Lattice constant a: calculated and measured

Sm2O2Te (I4/mmm)
- calculated, PBEsol: 3.951 Å
- measured: 3.996 Å (powder X-ray diffraction)
- measured: 3.998 Å (X-ray diffraction)

tetragonal SnP
- calculated, PBEsol: 3.82 Å
- calculated, PBE: 3.868 Å
- calculated, r2SCAN: 3.835 Å
- measured: 3.831 Å (GeP type, tetragonal, high-pressure phase quenched to ambient, powder X-ray diffraction)

CeZnSbO (P4/nmm)
- calculated, LDA: 4.061 Å
- calculated, PBEsol: 4.09 Å
- measured: 4.198 Å (powder, 293 K, X-ray diffraction)
- measured: 4.199 Å (293 K, Guinier powder X-ray diffraction)

ThCu2 (P6/mmm)
- calculated, PBEsol: 4.347 Å
- calculated, r2SCAN: 4.364 Å
- measured: 4.35 Å (AlB2 type (C32), X-ray powder diffraction)

AmOCl (P4/nmm)
- calculated, PBEsol: 3.946 Å
- measured: 4 Å (tetragonal)

1:2 ordered perovskite Ba3CoNb2O9
- calculated, PBEsol: 5.718 Å
- calculated, r2SCAN: 5.765 Å
- measured: 5.774 Å (powder, 295 K, X-ray diffraction)

EuIr3Ge7 (R-3c)
- calculated, PBE+U: 7.991 Å
- measured: 7.884 Å (X-ray powder diffraction)

LiGe (I41/a)
- calculated, PBE: 9.887 Å
- measured: 9.764 Å (293 K, diffraction)
- measured: 9.75 Å